First-principles data

Within PBEsol, Bi2O2Se (I4/mmm) (at 7.5 GPa) is found to have a wavenumber of the lowest-lying optical phonon at the Brillouin zone centre (negative if imaginary) of 77.00 cm-1, a mean phonon thermal conductivity κph at a temperature of 300 K of 6.369 W/m·K, a κL (⊥ c, 300 K) of 7.629 W/m·K, a κL along the c axis at room temperature of 3.848 W/m·K and a direction-averaged lattice contribution to the thermal conductivity at room temperature with every element isotopically pure of 6.476 W/m·K. Measurements on Bi2O2Se (I4/mmm) at ambient pressure find a thermal conductivity of 1 W/(m K) (polycrystal, 295 K, measured total). Measurements on Bi2O2Se (I4/mmm) at ambient pressure find a thermal conductivity of 1.74 W/(m K) (single crystal, in the basal plane, 300 K, frequency-domain thermoreflectance) and a thermal conductivity of 0.92 W/(m K) (single crystal, along c, 300 K, frequency-domain thermoreflectance).

Within PBEsol, La2Se2HF (P-6m2) is found to have a CBM effective mass of 0.37 mₑ.

Within r2SCAN, LaNbO4 (I41/a) (remark: without LO-TO splitting) is found to have a highest optical phonon frequency at Γ of 807 cm-1. Experimentally, LaNbO4 (C2/c) has a highest zone-centre phonon of 803 cm⁻¹ (at room temperature, by Raman spectroscopy, on a polycrystal).

CsCaSb (P4/nmm, no. 129) (at the lattice parameters of CsSrSb) was studied in LDA, where its calculated energy gap equals 1.40 eV.

NbRuRhAl (P4mm, no. 99) was studied in PBEsol, where its Debye temperature (elastic) equals 432.0 K.

Li₂SiSSe₂ (Imm2, no. 44) was studied in r2SCAN, where its harmonic mean of the directional hole effective masses equals 0.753 mₑ.

Tl₂ZrF₆ (P3̄m1, no. 164) was studied in r2SCAN, where its cell length a equals 6.120 angstrom, its unit cell dimension c equals 4.807 angstrom, its theoretical density equals 6.540 g/cm3, its mean nearest-neighbor separation equals 2.188 angstrom, its minimum first-shell distance around F equals 2.018 angstrom and its first-shell F bond distance (max.) equals 2.018 angstrom.

Mo₃Ru (P2/m, no. 10) was studied in r2SCAN, where its density of electronic states g(E) within roughly 0.2 eV on either side of the Fermi level equals 0.921 states/eV per atom and its mean carrier speed at the Fermi energy equals 4.513 10⁵ m/s.

NbMo6 (R-3m) was studied in HSE06, where its density of electronic states g(E) within roughly 0.2 eV on either side of the Fermi level equals 0.363 states/eV per atom.

Within evGW0@r2SCAN, YAuTe₂ (R3̄m, no. 166) is found to have a calculated energy gap of 2.01 eV.

BeCdHgSe3 (P3m1) was studied in PET-OMat-S (machine-learned potential) (remark: without LO-TO splitting), where its highest optical phonon frequency at Γ equals 508 cm-1.

Within HSE06, zinc-blende ZnS (F-43m) (+3% uniaxial strain along [110], other dimensions held) is found to have a calculated minimum vertical band gap of 3.180 eV. As measured, unstrained ZnS (β, F-43m) has a band gap of 3.6 eV (0 K).

zinc-blende BeSe ((110) plane strained biaxially by -0.8%) was studied in HSE06+BSE, where its n_BSE(589 nm) equals 2.637.

Within r2SCAN, GeTe₂ (P4₂/mnm, no. 136) is found to have a mean nearest-neighbor separation of 2.806 angstrom, a cell length a of 6.653 angstrom, a unit cell dimension c of 4.164 angstrom and an avg. NN distance at the Te site (3 neighbors) of 2.812 angstrom.

D022 TaAl₃ ((001) plane strained biaxially by -1%) was studied in r2SCAN, where its cell length a equals 3.797 angstrom, its unit cell dimension c equals 8.537 angstrom, its theoretical density equals 7.065 g/cm3, its mean nearest-neighbor separation equals 2.685 angstrom, its minimum first-shell distance around Al equals 2.685 angstrom and its first-shell Al bond distance (max.) equals 2.857 angstrom. In experiments on unstrained TaAl3 (tI8, I4/mmm), a = 3.84 Å. In experiments on unstrained TaAl3 (I4/mmm), the density is 7.02 g/cm³ (298 K).

Ti₃Si₄C₇ (R3m, no. 160) (+2% equibiaxial strain in (101̄0), other strain components zero) was studied in DD-r2SCANH, where its calculated minimum vertical band gap equals 1.894 eV.

Within PBEsol, Ti₃PbB (Pm3̄m, no. 221) (at the lattice parameters of Ti₃GaB) is found to have a density of electronic states g(E) within roughly 0.2 eV on either side of the Fermi level of 0.683 states/eV per atom and a maximum atom-resolved spin moment of 0.000 μ_B.

Within r2SCAN, beta-PbO₂ (P4₂/mnm, no. 136) (remark: without LO-TO splitting) is found to have a highest optical phonon frequency at Γ of 640 cm-1. In the lab, PbO2 (P42/mnm) shows a highest zone-centre phonon of 653 cm⁻¹ (Raman).

Within PBEsol, FrNa₂AsSe₄ (I4̄2m, no. 121) is found to have an elastic tensor component C33 of 22.87 GPa, an elastic tensor component C44 of 3.77 GPa, a ν (Hill average) of 0.349, a polycrystalline longitudinal elastic wave velocity vl of 2.559 km s⁻¹, a polycrystalline transverse sound velocity of 1.233 km s⁻¹ and a Debye temperature (elastic) of 130.0 K.

Within PET-OMat-S (machine-learned potential), LiAg₂SbS₄ (I4̄, no. 82) is found to have a Hill-averaged shear modulus GH of 12.88 GPa, a modulus of elasticity (Hill average) of 34.77 GPa, an elastic tensor component C11 of 50.17 GPa, an elastic tensor component C12 of 35.83 GPa, an elastic tensor component C13 of 32.51 GPa and an elastic tensor component C33 of 46.20 GPa.

V₃GeS₈ (Immm, no. 71) was studied in r2SCAN+D3(BJ), where its magnetization M equals 0.26 Bohr magnetons per atom.

Within mTASK, Mg₂SnSiP₄ (I4̄, no. 82) is found to have a calculated energy gap of 2.60 eV.

Within r2SCAN, GaAlNP (P4̄m2, no. 115) (remark: doubtful) is found to have a wavenumber of the lowest-lying optical phonon at the Brillouin zone centre (negative if imaginary) of 102.2 cm-1.

Cu₂SiSe₂Te (Imm2, no. 44) was studied in PBEsol, where its compression modulus equals 71 GPa.